Computed values

With r2SCAN+U, we obtain for monoclinic ferric oxide (Fe<sub>2</sub>O<sub>3</sub>) (space group No. 12) a net magnetic moment μ of 0.50 μB/atom. In the lab, Fe2O3 (γ) shows a saturation moment per atom of 0.46 μB.

Calculations on monoclinic Zn<sub>3</sub>SiO<sub>5</sub> (space group No. 4) with r²SCAN (remark: without LO-TO splitting) yield a top zone-centre optical mode of 1015 cm^-1.

Calculations on the (100) tetragonal Ir<sub>2</sub>Pt<sub>6</sub>BeSi<sub>3</sub> surface (space group No. 115) with r²SCAN yield a surface energy of 2.06 J/m².

Calculations on TiMoN2 (space group P63/mmc) with r²SCAN yield a mass per unit volume of 7.33 g/cm^3, a ΔE vs. competing phases of 202 meV atom⁻¹, a cohesive energy per atom of 6.01 eV/atom and a DOS(E<sub>F</sub>) of 0.69 per eV per atom.

Calculations on trigonal Mg<sub>4</sub>V<sub>2</sub>O<sub>9</sub> (space group No. 165) with r²SCAN yield a mass per unit volume of 3.83 g/cm^3, a ΔE vs. competing phases of 70 meV atom⁻¹ and a cohesive energy per atom of 5.57 eV/atom.

Calculations on K3Sr2P (space group P4/nmm) with r²SCAN yield a maximum magnetic moment on an individual atom of 0.17 μ_B, a magnetization of 0.00 T, a magnitude of the spin polarization at the Fermi level of 0.00 % and a magnetic energy difference ΔE = E<sub>other</sub> − E<sub>FM</sub> (lowest-energy other order) of -10 meV per magnetic atom.

With r2SCAN+U, we obtain for La2Cu2O5 (space group Pna21) (temperature: 300) a four-phonon contribution to the total scattering rate of heat-carrying phonons at 300 K (BTE, r2SCAN+U) of 4.0 % and a mean free path at which the normalized cumulative κ<sub>ph</sub> reaches 0.5 at 300 K in r²SCAN+U BTE calculations of 74.7 nm.

Calculations on orthorhombic Zr<sub>2</sub>MoTc<sub>3</sub> (space group No. 63) with r²SCAN yield a formation enthalpy of -0.31 eV/atom.

Calculations on triclinic CuZnGe<sub>3</sub>P<sub>5</sub> (space group No. 1) with r2SCAN+rVV10 yield a compression modulus of 91 GPa.

Calculations on U4PdGa12 (space group Im-3m) with r²SCAN yield a mass per unit volume of 9.84 g/cm^3, a ΔE vs. competing phases of -48 meV atom⁻¹, a cohesive energy per atom of 4.01 eV/atom and a DOS(E<sub>F</sub>) of 0.34 per eV per atom.

With r²SCAN, we obtain for ZrPdSb (space group Pnma) a shear elastic modulus of 34 GPa and a Young's modulus (Y) of 95 GPa.

Calculations on cubic Ca<sub>3</sub>Hg<sub>3</sub>Sb<sub>4</sub> (space group No. 220) with r²SCAN yield a mass per unit volume of 7.29 g/cm^3, a ΔE vs. competing phases of 58 meV atom⁻¹ and a cohesive energy per atom of 2.39 eV/atom.

With HSE, we obtain for trigonal Ba<sub>5</sub>Nb<sub>4</sub>O<sub>15</sub> (space group No. 164) a computed direct gap E<sub>g</sub>^dir of 4.17 eV. When Ba5Nb4O15 (P-3m1) is measured, the smallest direct gap is 3.9 eV (powder, diffuse reflectance).

Calculations on Ho3S4 (space group I-43d) with r²SCAN yield a V/N of 20.1 Å³/atom.

With r2SCAN+rVV10, we obtain for Y4AsTe3 (space group Pm-3m) a formation enthalpy of -1.59 eV/atom.

Calculations on tetragonal Ti<sub>4</sub>NbN<sub>4</sub> (space group No. 87) with r²SCAN yield a shear elastic modulus of 154 GPa and a Young's modulus (Y) of 388 GPa.

Calculations on the (100) magnesium aluminate spinel surface with r²SCAN yield a surface energy of 1.41 J/m². As measured, MgAl2O4 (spinel, Fd-3m) has a mean surface energy of 1.8 J/m² (surface enthalpy, average over faces, derived indirectly, oxide melt solution calorimetry).

With r2SCAN+rVV10, we obtain for trigonal CuPS (space group No. 144) a net magnetic moment μ of 0.00 μB/atom.

With r²SCAN, we obtain for tetragonal GeS2 (space group I-42d) a clamped-ion permittivity ε<sub>∞</sub> computed with the r2SCAN functional of 5.53.

With r²SCAN, we obtain for VRuIr6 (space group P4332) a ratio of the second-largest to the largest principal plasma energy of 1, a flat-surface absorptance averaged over the solar spectrum of 24 %, a T<sub>vis</sub> (daylight, 10 nm thick film) of 9 %, a localized surface plasmon resonance quality factor −ε<sub>1</sub>/ε<sub>2</sub> at 633 nm of 0.42, a R(633 nm) of 72 % and a reflectance difference between polarizations at 633 nm of 0 points.

Calculations on orthorhombic Nb<sub>5</sub>MoB<sub>12</sub> (space group No. 47) with r²SCAN yield a mass per unit volume of 6.95 g/cm^3, a cohesive energy per atom of 6.90 eV/atom and a DOS(E<sub>F</sub>) of 0.34 per eV per atom.

With the Bethe-Salpeter equation (on r2SCAN's bands), we obtain for KAcS2 (space group I41/amd) a BSE binding energy of the lowest singlet exciton of 0.306 eV, an oscillator strength f of the lowest-energy bright exciton, maximized over light polarization of 0.8 per nm³, a total oscillator strength per unit volume of the lowest-energy bright exciton of 0.53 per nm³, an energy spacing from the lowest singlet exciton (S<sub>1</sub>) to the first nondark one of 90 meV and an energy of the first bright exciton relative to the lowest singlet exciton of 90 meV.

Calculations on the (110) orthorhombic Pb<sub>2</sub>HfO<sub>4</sub> surface (space group No. 55) with r²SCAN yield a surface energy of 0.28 J/m².

Calculations on tetragonal Bi<sub>5</sub>Ga<sub>2</sub>O<sub>5</sub>F<sub>6</sub> (space group No. 123) with r²SCAN yield a mass per unit volume of 8.27 g/cm^3, a ΔE vs. competing phases of 164 meV atom⁻¹, a cohesive energy per atom of 3.85 eV/atom and a DOS(E<sub>F</sub>) of 0.04 per eV per atom.